Within GGA-PBEsol, HgP2 (#33) (+0.75% [001] uniaxial strain) is found to have a V/N of 22.6 Å3/atom.
Within HSE06, SrCuZn (P4/nmm) is found to have an average DOS within approximately ±0.2 eV of the Fermi level of 0.531 states/eV per atom.
Within r²SCAN, ScInS3 (#11) (remark: without LO-TO splitting) is found to have an ω_max(Γ) of 369 cm⁻¹.
rock-salt ScS (Fm-3m) (+3.6% uniaxial strain along [110], other dimensions held) was studied in HSEsol, where its calculated electronic band gap equals 0.00 eV. When unstrained ScS (Fm-3m) is measured, the band gap is 0 eV (a metal, no gap).
Within GGA-PBEsol, Li3RhO4 (#65) (+2% biaxial (010) strain at constant perpendicular cell length) is found to have a magnetic moment of 0.00 μB per atom.
Within MACE-MPA-0 (machine-learned potential), Sc2TiGeC (#123) is found to have a formation enthalpy of -0.70 eV atom⁻¹.
Within rev-vdW-DF2, HfZrSe3Te (P3m1) (-2.25% uniaxial strain along [1-100]) is found to have a V/N of 26.4 Å3/atom.
Na2Li2SrP2 (#166) was studied in HSE06, where its calculated Eg (direct) equals 1.968 eV.
Within HSE06, AcSBr (#129) is found to have a wavenumber of the lowest-lying optical phonon at the Brillouin zone centre (negative if imaginary) of 60.00 cm⁻¹.
Fe2GaC (C2/m) was studied in HSE06 (remark: not the ground state), where its magnetic moment equals 0.81 μB per atom.
CuSbSiTe4 (I-4) was studied in GGA-PBEsol, where its formation enthalpy equals 0.06 eV atom⁻¹.
TaSn3S5Te2Se (#6) was studied in r²SCAN, where its average DOS within approximately ±0.4 eV of the Fermi level equals 0.197 states/eV per atom.
Within HSE06, RuCu3Al4 (Cmmm) is found to have an average DOS within approximately ±0.2 eV of the Fermi level of 0.249 states/eV per atom.
In3AlAs4 (Pmm2) was studied in GGA-PBEsol, where its wavenumber of the lowest-lying optical phonon at the Brillouin zone centre (negative if imaginary) equals 47.74 cm⁻¹.
Within HSEsol, Ba2LaHfO6 (#12) (remark: doubtful: a missing or small moment may come from starting with too little spin, or none) is found to have an average DOS within approximately ±0.4 eV of the Fermi level of 0.709 states/eV per atom.
Ti2AlN (#194) (+1% [1-100] uniaxial strain) was studied in HISS, where its calculated electronic band gap equals 0.00 eV. As measured, unstrained Ti2AlN (MAX phase, P63/mmc) has a band gap of 0 eV (a metal, no gap).